compound & symmetry & theory & mean atomic volume [A^3/atom] & expt. \\
\hline
NbMnP & Pnma & PBEsol & 12.8 & - \\
cubic SrCd & Pm$\bar{3}$m, No. 221 & MACE-MPA-0 (machine-learned potential) & 33.9 & volume = 32.07 Å³/atom (diffraction) \\
zinc-blende InSb & - & revPBE & 37.5 & volume = 34.12 Å³/atom (diffraction) \\
1T-HfS$_{2}$ & P$\bar{3}$m1, No. 164 & PBE+D3(BJ) & 21.5 & - \\
hexagonal YGaPb & P$\bar{6}$2m, No. 189 & PBEsol & 23.9 & - \\
BiSb & P21/m & PET-OMat-S (machine-learned potential) & 34.8 & - \\
trigonal Pt$_{2}$NiCuAl$_{5}$ & P3m1, No. 156 & PBEsol & 16.1 & - \\
monoclinic LaYSc$_{2}$O$_{6}$ & Cm, No. 8 & PBEsol & 13.0 & - \\